First-principles data

compound & symmetry & case & theory & remark & calculated smallest direct gap [eV] & lab value \\
\hline
trigonal AuScSe2 (gold scandium selenide) & P3m1, No. 156 & - & DFT-PBE & doubtful: it relaxed to a cell whose proportions differ from the given one's by over 8% & 0.170 & - \\
rhombohedral AgPO3 & R3m, No. 160 & - & DFT-r2SCAN & - & 1.959 & - \\
monoclinic LiNbO3 (lithium niobium oxide) & C2/m, No. 12 & uniaxial strain ∥ [010]: +1.6%, transverse dimensions constant & HSE06@PBE & - & 5.681 & unstrained LiNbO3 (R3c): smallest direct gap = 4.12 eV (optical absorption) \\
monoclinic Pb2SiGeO8 & Pm, No. 6 & - & DFT-PBE & - & 0.253 & - \\
rhombohedral ordered Mg0.5Zn0.5O & R-3m, No. 166 & +1.5% (0001) biaxial strain & revTPSS & - & 2.614 & Mg0.5Zn0.5O (alloy, P63mc): band gap = 4.5 eV (film) \\
α-Ge3N4 & - & -2.4% (0001) biaxial strain & DFT (LDA) & - & 3.394 & - \\
InBN2 & P3m1 & - & PBE0@PBE & - & 2.501 & - \\
ScSbSeTe2 & - & 2D form, uniaxially strained by -0.5% along a shortest lattice vector & DFT-HSE06 & - & 1.347 & - \\
trigonal HfSiC2 & P3m1, No. 156 & -1% (11-20) biaxial strain & DFT-HSE06 & - & 1.635 & - \\
tetragonal NaCuO (sodium copper oxide) & I4/mmm, No. 139 & -3% (100) biaxial strain & DFT-PBE & - & 1.330 & - \\
Rb2CsScF6 & I4/m & -2.4% biaxial strain in the (110) plane & DFT-HSE06 & - & 8.403 & - \\
h-BN & P63/mmc & - & RPBE & - & 3.632 & BN (hexagonal layered, P63/mmc): smallest direct gap = 6.36 eV (film, 300 K, photocurrent excitation spectroscopy) \\
monoclinic YScTa2O8 (yttrium scandium tantalum oxide) & P2, No. 3 & -0.8% strain applied along the [010] axis & DFT-PBEsol & - & 4.197 & - \\
cubic Ag2S (silver sulfide) & Fm-3m, No. 225 & - & B3LYP & doubtful: the k-mesh, or the interpolation on it, may be too coarse & 0.422 & Ag2S (P21/c): band gap = 1.1 eV (approximate value) \\
hexagonal AlYO3 & - & +3% (11-20) biaxial strain & TASK & - & 5.793 & - \\
hexagonal AlB5N6 & P-6m2, No. 187 & - & RPBE+D3 & - & 2.683 & - \\